{"formula": "TiZrSi₂", "sg": "P2₁/m, No. 11", "xc": "DFT (PBEsol)", "heat of formation [eV/atom]": -0.91}
{"formula": "SnC", "sg": "Fm-3m", "case": "(001) surface, 7.1 Å film", "xc": "DFT-LDA", "calculated bandgap [eV]": 0.00}
{"formula": "sodium selenate", "sg": "Fddd, No. 70", "case": "neutral O vacancy, 28-atom cell, from the pure elements", "xc": "TPSS", "remark": "doubtful: it includes the strain energy of another functional's geometry", "defect formation energy [eV]": 1.08}
{"formula": "ZnMgGe₂O₆", "sg": "R3, No. 146", "xc": "DFT (PBE)", "mean atomic volume [Å³/atom]": 10.2}
{"formula": "HgCdAsI", "sg": "R3m, No. 160", "case": "(11-20) facet, 4.6 Å film", "xc": "DFT (PBEsol)", "electron affinity χ [eV]": 3.31}
{"formula": "PbCdTe2", "sg": "R-3m", "case": "(10-10) surface, 7.8 Å film", "xc": "DFT (PBE)", "E_vac − E_VBM [eV]": 4.91}
{"formula": "silica", "case": "(001)-oriented slab, about 9 Å thick, with S for the outermost O", "xc": "HSEsol", "calculated E_g (direct) [eV]": 4.101}
{"formula": "Mg6S3Te2Se", "sg": "P31m", "case": "(10-10) surface, 12.8 Å film", "xc": "DFT-LDA", "E_vac − E_VBM [eV]": 6.21}
{"formula": "D019 InTi₃", "sg": "P6₃/mmc, No. 194", "case": "(0001) facet, 9.5 Å film", "xc": "r2SCAN meta-GGA", "remark": "doubtful: it includes the strain energy of another functional's geometry", "surface energy γ [J/m^2]": 1.84}
{"formula": "MoGeC₂", "sg": "P3m1, No. 156", "case": "(11-20) facet, 4.8 Å film", "xc": "DFT (PBEsol)", "D(E) averaged from about 0.2 eV below to about 0.2 eV above E_F [states/eV per atom]": 0.327}
{"formula": "fcc copper", "case": "(001) facet, 8.9 Å film", "experiment": "Cu (fcc, Fm-3m): mean surface energy 1.7 J/m²", "xc": "PET-OMat-S (machine-learned potential)", "surface energy γ [J/m^2]": 1.60}
{"formula": "HfTaC2", "sg": "R-3m", "case": "(11-20) surface, 6.4 Å film", "xc": "r2SCAN meta-GGA", "D(E) averaged from about 0.2 eV below to about 0.2 eV above E_F [states/eV per atom]": 0.374}
{"formula": "Sc₃La", "sg": "Pm-3m, No. 221", "xc": "DFT (PBEsol)", "mean atomic volume [Å³/atom]": 26.2}
{"formula": "NbScB₄", "sg": "Pmmm, No. 47", "xc": "DFT (PBE)", "a [Å]": 3.105, "unit cell dimension b [Å]": 3.400, "c lattice constant [Å]": 5.391}
{"formula": "Bi3SbTe6", "sg": "Pm", "case": "sheet, 1 layer", "xc": "r²SCAN+D3(BJ)", "average electron effective mass [mₑ]": 0.11}
{"formula": "PdCaF₆", "sg": "R-3, No. 148", "experiment": "c = 14.59 Å", "xc": "DFT (PBEsol)", "c lattice constant [Å]": 14.55}
{"formula": "ZrHfSi₂O₈", "sg": "I-4m2, No. 119", "case": "neutral O vacancy (site 1 of 2), 36-atom cell", "xc": "HSE06@PBE", "calculated largest spacing between adjacent energy levels near the Fermi level [eV]": 4.206, "calculated HOMO-LUMO gap [eV]": 4.206}
{"formula": "ScLuLa₂O₆", "sg": "Pm, No. 6", "xc": "r2SCAN meta-GGA", "calculated bandgap [eV]": 3.85}
{"formula": "NiSi₂P₃", "sg": "Imm2, No. 44", "case": "(010) facet, 11.1 Å film", "xc": "DFT (PBEsol)", "D(E) averaged from about 0.2 eV below to about 0.2 eV above E_F [states/eV per atom]": 0.435}
{"formula": "gold", "sg": "Fm-3m, No. 225", "xc": "r2SCAN meta-GGA", "D(E) averaged from about 0.4 eV below to about 0.4 eV above E_F [states/eV per atom]": 0.271}
{"formula": "Zn₂Mg₂S₃Se", "sg": "P3m1, No. 156", "case": "P-on-Se substitution, 1 in 4", "xc": "r2SCAN meta-GGA", "remark": "doubtful: the moment doesn't fit the electron count, so bands are partly filled on this k-mesh", "calculated largest spacing between adjacent energy levels near the Fermi level [eV]": 2.170, "calculated HOMO-LUMO gap [eV]": 0.000}
{"formula": "BiInPBr", "case": "isolated sheet, under +2% of biaxial strain in its plane", "xc": "DFT (PBEsol)", "remark": "doubtful", "E_vac − E_VBM [eV]": 4.87}
{"formula": "Mo₂W₂SSe₇", "sg": "P3m1, No. 156", "case": "vanadium-on-W substitution (site 2 of 2), 1 in 6", "xc": "PBE+D3(BJ)", "remark": "doubtful: the moment doesn't fit the electron count, so bands are partly filled on this k-mesh", "net μ_spin per cell [Bohr magnetons]": 0.506, "maximum spin magnetic moment on a single atom [Bohr magnetons]": 0.225}
{"formula": "PtK₂H₄", "sg": "I4/mmm, No. 139", "case": "(100) facet, 8.5 Å film", "xc": "DFT (PBE)", "remark": "doubtful: it includes the strain energy of another functional's geometry", "surface energy γ [J/m^2]": 0.28}
{"formula": "Al₂RhRu₃Ti₂", "sg": "P4/mmm, No. 123", "xc": "DFT (PBEsol)", "D(E) averaged from about 0.4 eV below to about 0.4 eV above E_F [states/eV per atom]": 0.431}
{"formula": "MoWO₆", "sg": "Pm, No. 6", "case": "neutral Mo vacancy, 32-atom cell", "xc": "rev-vdW-DF2", "average outward displacement of the defect's nearest neighbors [Å]": -0.304, "largest atomic shift in the host crystal [Å]": 1.494}
{"formula": "Li4B2O5", "sg": "C2/c", "xc": "PBE+D3(BJ)", "calculated bandgap [eV]": 4.96}
{"formula": "Ti₂HfSiO₈", "sg": "Pm, No. 6", "case": "F-on-O substitution (site 8 of 8), 6.25% F", "xc": "DFT (PBEsol)", "a [Å]": 4.555, "unit cell dimension b [Å]": 2.990, "c lattice constant [Å]": 9.157, "doped-site bond distance d_avg, averaged over the 3 nearest neighbours [Å]": 2.163, "volume change per atom [%]": 1.555}
{"formula": "PbK₂PCl", "sg": "Cmmm, No. 65", "xc": "r2SCAN meta-GGA", "calculated bandgap [eV]": 0.00}
{"formula": "cubic mercury telluride", "sg": "F-43m, No. 216", "case": "(110) facet, 11.5 Å film", "experiment": "HgTe (F-43m): electron affinity 5.5 eV", "xc": "DFT (PBE)", "electron affinity χ [eV]": 3.96}
{"formula": "In₃AgNi", "sg": "P3m1, No. 156", "xc": "r²SCAN+rVV10", "D(E) averaged from about 0.2 eV below to about 0.2 eV above E_F [states/eV per atom]": 0.257}
{"formula": "Li₅PCl₂", "sg": "P2/m, No. 10", "case": "neutral Li vacancy (site 3 of 5), 32-atom cell, from the pure elements", "xc": "MACE-MPA-0 (machine-learned potential)", "defect formation energy [eV]": 1.23}